{"formula": "BaCa3Zr4O12", "sg": "P-42m", "xc": "r²SCAN", "formation energy from the elements [eV atom⁻¹]": -3.6}
{"formula": "ScFeCl₆", "sg": "R3, no. 146", "xc": "rev-vdW-DF2", "formation energy from the elements [eV atom⁻¹]": -1.6}
{"formula": "Hg₆SeTe₅", "sg": "Cm, no. 8", "xc": "LDA", "remark": "doubtful: it includes the strain energy of another functional's geometry", "formation energy from the elements [eV atom⁻¹]": -0.1}
{"formula": "BaLiTeF", "sg": "P4/nmm", "xc": "SevenNet-l3i5+D3(BJ) (machine-learned potential)", "formation energy from the elements [eV atom⁻¹]": -2.4}
{"formula": "SnGeSi2O8", "sg": "Cmm2", "xc": "r²SCAN", "formation energy from the elements [eV atom⁻¹]": -2.3}
{"formula": "Hg₃Zn₂CdS₃Se₃", "sg": "P31m, no. 157", "xc": "LDA", "remark": "doubtful: it includes the strain energy of another functional's geometry", "formation energy from the elements [eV atom⁻¹]": -0.5}
{"formula": "TaNbP₂", "sg": "Pc, no. 7", "xc": "PET-MAD-S 1.6+D3(BJ) (machine-learned potential)", "formation energy from the elements [eV atom⁻¹]": -1.1}
{"formula": "Cu₂GeSe₄", "sg": "I4̄2m, no. 121", "xc": "PBEsol", "formation energy from the elements [eV atom⁻¹]": -0.2}
{"formula": "Na₂Be₂O₃", "sg": "P2₁/c, no. 14", "xc": "r2SCAN+D3(BJ)", "formation energy from the elements [eV atom⁻¹]": -2.4}
{"formula": "In₃AlO₆", "sg": "Cm, no. 8", "xc": "PBE", "remark": "doubtful: it includes the strain energy of another functional's geometry", "formation energy from the elements [eV atom⁻¹]": -1.9}
{"formula": "RuNiGeSi", "sg": "P2₁, no. 4", "xc": "PBE", "remark": "doubtful: it includes the strain energy of another functional's geometry", "formation energy from the elements [eV atom⁻¹]": -0.4}
{"formula": "Zr2Ga", "sg": "I4/mcm", "lab value": "formation enthalpy -160 kJ/mol (give or take 0.022, by direct synthesis calorimetry)", "xc": "TPSS", "remark": "doubtful: it includes the strain energy of another functional's geometry", "formation energy from the elements [eV atom⁻¹]": -0.5}
{"formula": "Si₃C₂Ge", "sg": "I4̄m2, no. 119", "xc": "PBE", "remark": "doubtful: it includes the strain energy of another functional's geometry", "formation energy from the elements [eV atom⁻¹]": 0.2}
{"formula": "TiMo", "sg": "Cmmm, no. 65", "xc": "r2SCAN+SOC", "formation energy from the elements [eV atom⁻¹]": -0.1}
{"formula": "Al₃PAs₂", "sg": "P3m1, no. 156", "xc": "PET-OMAD-S+D3(BJ) (machine-learned potential)", "formation energy from the elements [eV atom⁻¹]": -0.4}
{"formula": "Sc₂Se₂Te", "sg": "R3̄m, no. 166", "case": "two-dimensional (2D) nanosheet, 1 layer thick", "xc": "r²SCAN", "remark": "doubtful: it includes the strain energy of another functional's geometry", "formation energy from the elements [eV atom⁻¹]": -1.7}
{"formula": "Ga₂SeS", "sg": "P6₃mc, no. 186", "xc": "PBE", "remark": "doubtful: it includes the strain energy of another functional's geometry", "formation energy from the elements [eV atom⁻¹]": -0.6}
{"formula": "Pt₆SiGe₂", "sg": "P6̄, no. 174", "xc": "LDA", "remark": "doubtful: it includes the strain energy of another functional's geometry", "formation energy from the elements [eV atom⁻¹]": -0.4}
{"formula": "MgBe₃O₄", "sg": "Cm, no. 8", "xc": "PBE", "formation energy from the elements [eV atom⁻¹]": -2.6}
{"formula": "Sn2GeSi3N8", "sg": "Pm", "xc": "PET-OMat-S+D3(BJ) (machine-learned potential)", "formation energy from the elements [eV atom⁻¹]": -0.5}
{"formula": "WMoTe₄", "sg": "Cm, no. 8", "xc": "r2SCAN+D3(BJ)", "formation energy from the elements [eV atom⁻¹]": -0.2}
{"formula": "Zn₂PBr", "sg": "R3m, no. 160", "case": "two-dimensional (2D) nanosheet, 1 layer thick", "xc": "PBE+D3(BJ)", "formation energy from the elements [eV atom⁻¹]": -0.3}
{"formula": "orthorhombic copper germanium selenide", "lab value": "formation enthalpy -173.9 kJ/mol (298 K, EMF)", "xc": "PBEsol", "formation energy from the elements [eV atom⁻¹]": -0.2}
{"formula": "CoNiB2", "sg": "Amm2", "xc": "PBE", "formation energy from the elements [eV atom⁻¹]": -0.3}